rhombohedral TaLaBa2O6 (R-3, rhombohedral), -1% (0001) biaxial strain
functional: r²SCAN
total (electronic + ionic) dielectric constant: 49.5
measured: unstrained Ba(La0.5Ta0.5)O3 (alloy): static permittivity 37 (ceramic, microwave frequency)

Ga5P3Sb2 (R3m), +3% biaxial strain in the (11-20) plane, other dimensions held
functional: HSE06
strain-induced change in total energy: 22.16 meV/atom
mean in-plane stress σ_∥ (positive = tensile): 4.608 GPa

rhombohedral ThOHI (R-3m, rhombohedral)
functional: r2SCAN+D4
lowest optical phonon frequency at Γ (imaginary shown as negative): 48.36 1/cm
mean high-frequency relative permittivity: 5.178
static refractive index n(0) averaged over directions: 2.276
optical birefringence (extraordinary minus ordinary): -0.155

orthorhombic Al2CuAg (Cmme, orthorhombic)
functional: r²SCAN
DOS within ~0.2 eV of E_F: 0.267 states/eV per atom

trigonal Ni2ScCaAs2 (P-3m1, trigonal)
functional: PBEsol+DMFT
max. long-lived d moment (PM state): 0.079 Bohr magnetons
maximum short-time (τ = 0) d-shell moment: 0.944 Bohr magnetons
quasi-particle mass in units of the bare band mass: 1.276

tetragonal CuCaSr2 (P4mm, tetragonal)
functional: r²SCAN
basal-plane resistivity due to electron-phonon scattering at room temperature: 24.43 μΩ·cm
phonon-induced electrical resistivity in the c direction at room temperature: 17.64 μΩ·cm
electron-phonon interaction constant lambda: 0.238
average distance an electron travels between collisions at room temperature: 11.53 nm

orthorhombic LaSe2 (Immm, orthorhombic), under biaxial strain of +2.25% in the (010) plane, other dimensions fixed
functional: r²SCAN
strain-induced change in total energy: 9.353 meV/atom
mean in-plane stress σ_∥ (positive = tensile): 2.125 GPa

tetragonal Pd5Ti3 (P4/mmm, tetragonal), under biaxial strain of +1.6% in the (110) plane, other dimensions fixed
functional: PBEsol
remark: without LO-TO splitting
highest-frequency Γ mode without LO–TO splitting: 251 1/cm

MgZr2Au3 (P4/mmm)
functional: SevenNet-l3i5 (machine-learned potential)
cell volume per atom: 19.5 Å³/atom

orthorhombic NbTaHfC2 (Imm2, orthorhombic), -1% (001) biaxial strain
functional: MS-PBEl
DOS within ~0.2 eV of E_F: 0.278 states/eV per atom

Zr3GeO8 (P-43m)
functional: MACE-MPA-0 (machine-learned potential)
Voigt–Reuss–Hill shear modulus: 81.64 GPa
Young's modulus E in the Hill approximation: 219.0 GPa
elastic stiffness c11: 373.4 GPa
elastic stiffness c12: 158.5 GPa
elastic stiffness c44: 67.88 GPa
ν (Hill average): 0.341

tetragonal SiS2 (I-42d, tetragonal)
functional: r²SCAN
cell volume per atom: 22.3 Å³/atom
measured: volume 21.34 Å³/atom (diffraction)

Y5Si (C2/m)
functional: PBEsol
formation enthalpy: -0.13 eV/atom

monoclinic InSbTeSSe (Pm, monoclinic)
functional: r2SCAN+D3(BJ)
crystallographic density D_x: 5.127 g/cm³
nearest-neighbor distance averaged over all atoms: 2.587 angstrom
unit cell dimension a: 6.467 angstrom
lattice constant b: 5.805 angstrom
unit cell dimension c: 8.276 angstrom
β (conventional cell): 97.82 degrees

triclinic Sn2SSe3 (P-1, triclinic)
functional: LDA
remark: doubtful
m_h* (harmonic average over directions): 1.110 m0

TlAs (P4/nmm)
functional: r2SCAN+rVV10
remark: doubtful
DOS within ~0.2 eV of E_F: 0.415 states/eV per atom